First-principles data

DFT (LDA) run on cubic Mg3ZnO4 (space group No. 221), (001) plane strained biaxially by -1.6% finished: average volume per atom = 9.1 Å³ per atom
rev-vdW-DF2 run on cubic perovskite potassium niobate finished: average volume per atom = 13.0 Å³ per atom [observed: KNbO3 (P4mm): volume = 12.98 Å³/atom (diffraction)]
MACE-MPA-0+D3(BJ) (machine-learned potential) run on Janus SnSSe (space group P3m1) finished: average volume per atom = 24.0 Å³ per atom
PET-OMat-S (machine-learned potential) run on orthorhombic AgCu5Sb2 (space group No. 38), (001) plane strained biaxially by +1% finished: average volume per atom = 16.1 Å³ per atom